Simulation summary

the Fe-Pt compound FePt3 in P4/mmm, No. 123 was studied in MACE-MPA-0 (machine-learned potential), where its mean atomic volume equals 15.0 Å³ per atom. In experiments on FePt3 (Pm-3m), the volume is 14.42 Å³/atom (diffraction).
Within r²SCAN, Mg2Zn2OTe3 in Cm is found to have a reciprocal of the direction-averaged inverse hole effective mass of 0.291 mₑ.
Within PBEsol, the Co-Pt-Cu compound Co5PtCu6 in P-62m, No. 189 is found to have a theoretical energy gap of 0.00 eV.
Within vdW-DF-cx, hexagonal SnNi3 (-1.6% isotropic strain within the (10-10) plane) is found to have a theoretical energy gap of 0.00 eV. Experimentally, unstrained SnNi3 (P63/mmc) has a band gap of 0 eV (metallic, no gap).
scheelite-type lutetium vanadate (+1.2% isotropic strain within the (110) plane) was studied in r²SCAN, where its static dielectric constant ε0 equals 16.4.
Within PBEsol, the Ti-Mo-Ni-Au compound TiMoNiAu in P4mm, No. 99 is found to have a mean atomic volume of 14.6 Å³ per atom.
LiBaInSb2 in I-4m2 was studied in MACE-MPA-0 (machine-learned potential), where its lowest zone-center optical phonon frequency (negative if imaginary) equals 43.32 cm^-1.
AlCuSiSe4 in I-4, No. 82 was studied in PBEsol, where its static dielectric constant ε0 equals 9.8.
PtZrSe3Te in P3m1 was studied in r²SCAN+rVV10 (remark: without LO-TO splitting), where its ω_max(Γ) equals 253 cm^-1.
Within HSE06, Ti2N2O in Cmc21, No. 36 is found to have a theoretical lowest direct band-gap energy E_dir of 3.304 eV.
Within PBEsol, GaB2N2P in I-4m2, No. 119 is found to have a mean atomic volume of 9.5 Å³ per atom.
Within TM, ZrTiPd in Cmcm is found to have a theoretical energy gap of 0.00 eV.